First-principles data

Task: estimate the r2SCAN result for tetragonal Ge1 Hf2 O8 Si1 (I-4m2, tetragonal).
Answer: incompressibility 229 GPa

Q: What does r2SCAN+rVV10 give for tetragonal B1 Ca1 N1 Ni1 (P4/nmm, tetragonal)?
A: The incompressibility is 143 GPa.

Q: What does r2SCAN+U give for monoclinic nickel tungstate (NiWO4) (P2/c, monoclinic)?
A: The incompressibility is 175 GPa.
Measurements on it find a bulk modulus of 137 GPa (monoclinic wolframite, powder, high-pressure synchrotron XRD).

Task: estimate the r2SCAN result for orthorhombic Au2 Co3 Hg1 Sn2 (Fmmm, orthorhombic).
Answer: incompressibility 91 GPa